Simulation summary

We ran HLE17 on SrSnSb2O8 [C2/m] (remark: doubtful) and found that its harmonic average of the effective mass of holes over crystal directions is 3.459 m_e.
We ran PET-MAD-S 1.6+D3(BJ) (machine-learned potential) on Ga4P3Sb [Amm2] and found that its average volume per atom is 22 A^3/atom.
When SnGeSi2O8 [Cmm2] is calculated with DFT (PBEsol), the ΔE_f is -2.2 eV atom⁻¹.
We ran DFT (PBEsol) on TaAu5 [C2/m] and found that its DOS within ~0.2 eV of E_F is 0.407 states/eV per atom, its G_H is 35.66 GPa, its polycrystalline Young's modulus (Hill) is 100.4 GPa, its Poisson's ratio (Voigt–Reuss–Hill average) is 0.408, its longitudinal wave speed c_L in a polycrystal is 3.483 km s⁻¹ and its polycrystalline shear wave velocity is 1.376 km s⁻¹.
We ran DFT (LDA) on Y3Ru2Ni [P4/mmm] (remark: doubtful) and found that its DOS within ~0.2 eV of E_F is 0.411 states/eV per atom.
When pyrite-type GeN2 [Pa-3] (at 15 GPa) is calculated with AM05, the mean electronic dielectric constant ε_∞ is 6.735, the directionally averaged long-wavelength refractive index is 2.595 and the Δn (n_e − n_o) is 0.000.
When Ni3C [R-3c] (+2% uniaxial strain along [11-20]) is calculated with DFT (r2SCAN), the DOS within ~0.2 eV of E_F is 0.617 states/eV per atom, the ΔE vs. the undeformed cell is 1.794 meV atom⁻¹ and the σ (uniaxial, tension positive) is 3.091 GPa.
When Cs2PdH4 [P4_2/mnm] (+3.6% uniaxial strain along [001]) is calculated with B3PW91, the calculated band-gap energy is 4.6 eV.
We ran PET-MAD-S 1.6 (machine-learned potential) on Ta3Nb5Pt2 [Amm2] (+1.2% shear strain between [010] and [100]) (remark: without LO-TO splitting) and found that its top zone-centre optical mode is 225 cm^-1.
We ran DFT (PBEsol) on Ta3Cu2 [I4/mmm] (at 4 GPa) and found that its average volume per atom is 15 A^3/atom.
When cubic LaH2 (+2% biaxial strain in the (110) plane) is calculated with DFT (PBEsol), the DOS within ~0.2 eV of E_F is 0.328 states/eV per atom, the mean carrier speed at the Fermi energy is 4.954 10⁵ m/s, the intraband plasma frequency ω_p (isotropic average) is 3.855 eV, the direction-averaged resistivity scaling figure of merit (ρ_0λ) is 17.13 10⁻¹⁶ Ω m², the ΔE vs. the undeformed cell is 4.879 meV atom⁻¹ and the mean in-plane stress (negative in compression) is 2.599 GPa. Experimentally, LaH2 (Fm-3m) has a plasma energy of 3.88 eV (film, ellipsometry).
When BN [F-43m] (+1.2% uniaxial strain along [111]) is calculated with hybrid DFT (HSE06), the calculated band-gap energy is 5.8 eV. In the lab, unstrained BN (zincblende, F-43m) shows a band gap of 6.4 eV (300 K).
When RbK4AuAs2 [R-3m] (on the lattice of RbK4AuSb2) is calculated with MS1, the calculated direct band gap is 0.786 eV.
When InSnS3 [P-31m] is calculated with HSE06+D3(BJ) (remark: without LO-TO splitting), the top zone-centre optical mode is 367 cm^-1.
When LaY3Pd4O10 [Pm] is calculated with hybrid DFT (HSE06), the calculated band-gap energy is 2.9 eV.
We ran PET-MAD-S 1.6 (machine-learned potential) on Rb2NaCdF6 [Fm-3m] (remark: without LO-TO splitting) and found that its top zone-centre optical mode is 455 cm^-1.
When Zn6InSn [P-6m2] is calculated with v2-sregTM (remark: doubtful), the DOS within ~0.2 eV of E_F is 0.346 states/eV per atom.
We ran PET-OMAD-S (machine-learned potential) on Cd3HgTe4 [P-4m2] and found that its average volume per atom is 34 A^3/atom.
We ran DFT (PBEsol) on TbFe2B2 [I4/mmm] and found that its unit cell dimension a is 3.560 Å, its c-axis length is 9.151 Å, its volumetric mass density is 8.371 g cm⁻³ and its nearest-neighbor distance averaged over all atoms is 2.168 Å. In experiments on TbFe2B2 (I4/mmm), a = 3.544, c = 9.473 Å (ThCr2Si2 type, 298 K).
When Zr2ZnAl3 [P6_3/mmc] is calculated with DFT (PBEsol), the intrinsic resistivity at 300 K is 30 uOhm cm.
We ran DFT (r2SCAN) on Tl3VSe4 [I-43m] and found that its static ε_r is 22.
We ran DFT (LDA) on CsAuPbTe2 [Cmme] and found that its average volume per atom is 36 A^3/atom.
When Ga3P2As [Imm2] is calculated with HSE12s, the calculated band-gap energy is 2.1 eV.
We ran revPBE0 on Na2RuZnC6N6 [Fm-3m] and found that its calculated band-gap energy is 4.7 eV.
When CsKLi2Sn2S4 [Cm] is calculated with DD-PBE0, the calculated band-gap energy is 2.4 eV.
We ran DFT (r2SCAN) on In6WO12 [R-3] (-2.4% uniaxial strain along [0001]) and found that its average strain perpendicular to the loading direction is 0.834 %.
When delafossite LaCuO2 [R-3m] (-2.4% biaxial strain in the (0001) plane) is calculated with rev-vdW-DF2, the ΔE vs. the undeformed cell is 11.66 meV atom⁻¹ and the mean in-plane stress (negative in compression) is -4.197 GPa.
We ran AM05 on PdNi2ZnCd2 [I4mm] and found that its calculated band-gap energy is 0.0 eV.
We ran DFT (r2SCAN) on LiTiRuP [F-43m] and found that its volumetric mass density is 6.139 g cm⁻³, its nearest-neighbor distance averaged over all atoms is 2.541 Å, its unit cell dimension a is 5.869 Å and its mean bond length between the P site and its 8 nearest neighbours is 2.541 Å.
We ran rVV10 on TaVCSe2 [P3m1] (on the lattice of TaNbCSe2) and found that its DOS within ~0.2 eV of E_F is 0.295 states/eV per atom.
We ran WC on NbPt2 [Immm] and found that its average volume per atom is 16 A^3/atom. In the lab, it shows a volume of 15.60 Å³/atom (diffraction).
We ran BEEF-vdW on NiTe2 [Pnnm] and found that its DOS within ~0.2 eV of E_F is 0.593 states/eV per atom.